Computed values

- WFeSr2O6 (space group Fm-3m): AM05 average DOS within approximately ±0.2 eV of the Fermi level 0.201 states/eV per atom, near-EF spin polarization -100 %, maximum site-projected spin moment 3.657 μB; vs expt.: WFeSr2O6 (P21/c): ordered moment = 3.86 μB (for Fe, 10 K, neutron powder diffraction)
- Ta2HfN (space group P4/nmm): vdW-DF average DOS within approximately ±0.2 eV of the Fermi level 0.673 states/eV per atom